First-principles data

Sc3FeC4 (scandium iron carbide) [Immm, orthorhombic] by PET-OMat-S (machine-learned potential) → energy of formation -0.49 eV/atom
K2Ag8Te3Se3 [Pmm2] by GGA-PBEsol → energy of formation -0.27 eV/atom
MgPd2Sn2 [P4/nmm] by SevenNet-0 (machine-learned potential) → energy of formation -0.38 eV/atom
Ca2ZrTiO6 (calcium zirconium titanium oxide) [Fm-3m, cubic] by DFT-LDA (remark: doubtful: it includes the strain energy of another functional's geometry) → energy of formation -3.45 eV/atom
Ga6PAs2Sb3 [Pm] by PET-OMat-S (machine-learned potential) → energy of formation -0.21 eV/atom
L10 MnGa [P4/mmm, tetragonal] by GGA-PBE → energy of formation -0.15 eV/atom
Ag-Co-Ni-Al compound AgCoNiAl3 [P3m1, trigonal] by PET-OMat-S (machine-learned potential) → energy of formation -0.35 eV/atom
ordered Sc0.6In0.4N [C2/m, monoclinic] by GGA-PBE → energy of formation -0.99 eV/atom
HfZrCN [P3m1, trigonal] by r2SCAN+rVV10 → energy of formation -1.46 eV/atom
TaVCN [P4/mmm, tetragonal] by PET-MAD-S 1.6 (machine-learned potential) → energy of formation -0.89 eV/atom
Pb2TiZrO6 (lead titanium zirconium oxide) [Pmm2, orthorhombic] by r²SCAN (remark: doubtful: it includes the strain energy of another functional's geometry) → energy of formation -2.66 eV/atom
Ag2TaNbO6 (silver tantalum niobium oxide) [C2, monoclinic] by MACE-MPA-0 (machine-learned potential) → energy of formation -2.05 eV/atom
ScTe (scandium telluride) [Fm-3m, cubic] by PET-OMAD-S (machine-learned potential) → energy of formation -1.19 eV/atom
LuScAl2O6 (lutetium scandium aluminum oxide) [Fm-3m, cubic] by r²SCAN → energy of formation -3.24 eV/atom
NbW2MoTe8 [P-6m2] by rVV10 → energy of formation -0.12 eV/atom
Pb4SnSe5 (lead tin selenide) [I4/mmm, tetragonal] by WC (remark: doubtful: it includes the strain energy of another functional's geometry) → energy of formation -0.59 eV/atom
Rh2InGe3 (rhodium indium germanide) [Fmm2, orthorhombic] by LAK (remark: doubtful: it includes the strain energy of another functional's geometry) → energy of formation -0.18 eV/atom
ZrMoN2 (zirconium molybdenum nitride) [P-3m1, trigonal] by DFT-LDA → energy of formation -1.26 eV/atom
ordered Zr0.5Ti0.5O2 [Pmn21, orthorhombic] by GGA-PBE → energy of formation -3.19 eV/atom; vs experiment: Zr0.5Ti0.5O2 (Pbcn): formation enthalpy = -3.4964 eV/atom (298 K)
Mg3Hg3Zn2Se8 (magnesium mercury zinc selenide) [Cmm2, orthorhombic] by DFT-LDA → energy of formation -0.69 eV/atom
Na2Ta2P3Cl3 [Amm2, orthorhombic] by GGA-PBE → energy of formation -0.53 eV/atom
CuFeTa2O7 (copper iron tantalum oxide) [C2, monoclinic] by GGA-PBE (remark: doubtful: it includes the strain energy of another functional's geometry) → energy of formation -2.03 eV/atom
NbZrV2Si4 (niobium zirconium vanadium silicide) [Pmm2, orthorhombic] by GGA-PBE (remark: doubtful: it includes the strain energy of another functional's geometry) → energy of formation -0.34 eV/atom
Na3LiBr4 [P-43m] by r²SCAN → energy of formation -1.81 eV/atom
SnMoO4F2 [Pmmm] by RPBE → energy of formation -1.70 eV/atom
rhombohedral KNbO3 [R3m, rhombohedral] by GGA-PBE → energy of formation -2.52 eV/atom; vs experiment: KNbO3 (orthorhombic perovskite, Amm2): formation enthalpy = -2.769 eV/atom (powder, 298 K, oxide melt solution calorimetry with thermochemical cycle)
ZrReS2Te2 [P-6m2] by PET-OMat-S (machine-learned potential) (remark: doubtful: it includes the strain energy of another functional's geometry) → energy of formation -0.38 eV/atom
Sc2Ge2Te5 [P3m1, trigonal], P3m1-ordered, unlike-pair fraction 14% by DFT-LDA (remark: doubtful: it includes the strain energy of another functional's geometry) → energy of formation -0.65 eV/atom
TaSi4C5 [P3m1, trigonal] by optB88-vdW (remark: doubtful: it includes the strain energy of another functional's geometry) → energy of formation -0.16 eV/atom
TiMoSi4 (titanium molybdenum silicide) [P2/c, monoclinic] by r2SCAN+rVV10 (remark: doubtful: it includes the strain energy of another functional's geometry) → energy of formation -0.48 eV/atom
YZnFeO4 (yttrium zinc iron oxide) [R3m, rhombohedral] by GGA-PBEsol → energy of formation -2.14 eV/atom
TiVC (titanium vanadium carbide) [P3m1, trigonal] by optB88-vdW (remark: doubtful: it includes the strain energy of another functional's geometry) → energy of formation -0.61 eV/atom